compound; space group; system; method; result; experiment
fluorite-type NbH₂; Fm3̄m, #225; -; PBEsol; volume 8 Å³ per atom; volume = 7.92 Å³/atom (diffraction)
open-framework Si (Si24); Cmcm; -; modified Tersoff (force field); energy relative to the C2/m structure 41.93 meV/atom; -
NbVC; P3m1, #156; +1.5% biaxial strain in the (11-20) plane; PBEsol; strain normal to the (11-20) plane -0.893 %; -
rhombohedral BiFeO₃; R3c, #161; at 10 GPa; r²SCAN; computed smallest direct gap 1.774 eV; -
NbP; I4₁md, #109; -1% uniaxial strain along [110]; PBEsol; lowest optical phonon at the zone centre (negative if imaginary) 187.8 cm⁻¹; -
SiGe; P3m1, #156; -; GFN1-xTB (tight binding); bulk modulus 76 GPa; -
Cd₃BeS₃Se; R3m, #160; +4.5% shear strain between [1-100] and [11-20]; HSE06@PBE; computed band gap 2.3 eV; -
Pb₂Hg₂SSe₃; Pm, #6; -; PET-OMat-S (machine-learned potential); energy of formation -0.3 eV per atom; -